{"compound": "ordered Sn₀.₇₅Si₀.₂₅C", "space_group": "No. 215", "system": "point defect V_Si×, 32-atom simulation cell", "method": "r²SCAN+D3(BJ)", "total spin moment m_s of the cell [Bohr magnetons]": 3.993, "max. atomic spin moment m_s [Bohr magnetons]": 0.260}
{"compound": "NaTiAsCl", "space_group": "R3m", "method": "PET-MAD-S 1.6 (machine-learned potential)", "G_H [GPa]": 21.23, "E_VRH [GPa]": 54.06, "C11 [GPa]": 68.06, "C12 [GPa]": 19.75, "C13 [GPa]": 25.28, "C33 [GPa]": 83.72}
{"compound": "hexagonal GaP", "system": "(101̄0) surface, slab thickness = 16.6 Å", "method": "PBE+D3", "ionization potential [eV]": 5.30, "experiment": "GaP (F-43m): ionisation energy = 6.01 eV"}
{"compound": "ZrGeO₄", "space_group": "No. 65", "method": "GGA-PBEsol", "volume [Å³/atom]": 11.1, "experiment": "ZrGeO4 (I41/a): volume = 10.41 Å³/atom (diffraction)"}